Computed values

At the HSE level, TiZrBa$_{2}$O$_{6}$ in Fm-3m shows a theoretical largest spacing between adjacent energy levels near the Fermi level of 3.910 eV and a theoretical E$_{gap}$ (HOMO-LUMO) of 3.910 eV. In experiments on TiZrBa2O6 (alloy, Pm-3m), the band gap is 3.3 eV (diffuse reflectance). According to HSE06@PBE, a neutral Se vacancy (V$_{\mathrm{Se}}$) in Zn$_{3}$S$_{2}$Se in I-4m2 (under -1.5% of biaxial strain in the (001) plane, 30-atom cell) has a theoretical largest spacing between adjacent energy levels near the Fermi level of 2.659 eV and a theoretical E$_{gap}$ (HOMO-LUMO) of 2.659 eV. At the LDA level, a Sn atom occupying a Ga lattice site (Sn$_{\mathrm{Ga}}$) in Al$_{3}$GaN$_{4}$ in P-42m (under -3% of biaxial strain in the (001) plane, 1 in 4) shows a theoretical largest spacing between adjacent energy levels near the Fermi level of 2.989 eV and a theoretical E$_{gap}$ (HOMO-LUMO) of 0.000 eV. In the lab, Al0.75Ga0.25N (alloy, wurtzite, P63mc) shows a band gap of 5.25 eV (film, 300 K, deep-UV photoluminescence). According to LDA, an Al atom occupying a Si lattice site (Al$_{\mathrm{Si}}$) in Ge$_{3}$Si in R3m (1 in 7) has a theoretical largest spacing between adjacent energy levels near the Fermi level of 0.330 eV and a theoretical E$_{gap}$ (HOMO-LUMO) of 0.000 eV. According to GGA-PBE, a Se atom occupying a Br lattice site (Se$_{\mathrm{Br}}$) in Cs$_{2}$ClBr in R-3m (1 in 7) has a theoretical largest spacing between adjacent energy levels near the Fermi level of 3.239 eV and a theoretical E$_{gap}$ (HOMO-LUMO) of 0.000 eV. According to HSEsol, an In atom occupying a Ti lattice site (In$_{\mathrm{Ti}}$) in TiSnS$_{4}$ in P-3m1 (1 in 4) (remark: doubtful) has a theoretical largest spacing between adjacent energy levels near the Fermi level of 0.920 eV, a M$_{tot}$ per cell of 0.500 μB and a highest spin magnetic moment among all atomic sites of 0.066 μB. According to HSE06@PBE, a sheet of MgGeBr6 has a theoretical largest spacing between adjacent energy levels near the Fermi level of 3.802 eV and a theoretical E$_{gap}$ (HOMO-LUMO) of 2.588 eV. At the PBE0 level, a neutral O vacancy (V$_{\mathrm{O}}$) (site 2 of 5) in triclinic CaGe$_{2}$O$_{5}$ (32-atom cell) shows a theoretical largest spacing between adjacent energy levels near the Fermi level of 3.892 eV and a theoretical E$_{gap}$ (HOMO-LUMO) of 3.892 eV. According to r2SCAN+D3(BJ), Sr2LaRuO6 in R-3 (remark: not the ground state) has a theoretical largest spacing between adjacent energy levels near the Fermi level of 1.089 eV and a theoretical E$_{gap}$ (HOMO-LUMO) of 1.089 eV. According to HSE, a Zn atom occupying an In lattice site (Zn$_{\mathrm{In}}$) (site 2 of 3) in AlInN$_{2}$ in P3m1 (11.1% Zn) has a theoretical largest spacing between adjacent energy levels near the Fermi level of 1.447 eV and a theoretical E$_{gap}$ (HOMO-LUMO) of 0.000 eV. Experimentally, Al0.5In0.5N (alloy, wurtzite, P63mc) has an optical gap of 2.56 eV (film, sputtered on sapphire, degenerate n-type 10^20-10^21 cm-3, Burstein-Moss shifted). At the GGA-PBE level, a neutral O vacancy (V$_{\mathrm{O}}$) in calcite-type indium orthoborate (40-atom cell) shows a theoretical largest spacing between adjacent energy levels near the Fermi level of 2.069 eV and a theoretical E$_{gap}$ (HOMO-LUMO) of 2.069 eV. In the lab, undoped InBO3 (calcite type, R-3c) shows a band gap of 5.3 eV (powder). At the rev-vdW-DF2 level, a P atom occupying a Se lattice site (P$_{\mathrm{Se}}$) in MoSeTe in P-6m2 (under -2.4% of biaxial strain in the (0001) plane, 12.5% P) shows a theoretical largest spacing between adjacent energy levels near the Fermi level of 0.271 eV and a theoretical E$_{gap}$ (HOMO-LUMO) of 0.000 eV.